DFT results

| Compound | Symmetry | Case | Method | Result | experimental value |
|---|---|---|---|---|---|
| CdCaO$_{2}$ | No. 123 | 3 + 3 superlattice | r2SCAN | crystal density 5.724 g cm⁻³; nearest-neighbor distance averaged over all atoms 2.342 Å; lattice constant a 3.367 Å; lattice constant c 14.16 Å; mean interatomic distance between cadmium and its 6 nearest neighbouring atoms 2.367 Å; mean interatomic distance between calcium and its 6 nearest neighbouring atoms 2.382 Å | - |
| zircon-type lanthanum vanadate | - | - | r2SCAN | average volume per atom 15.2 Å³/atom | LaVO4 (P21/c): volume 13.90 Å³/atom (293 K, diffraction) |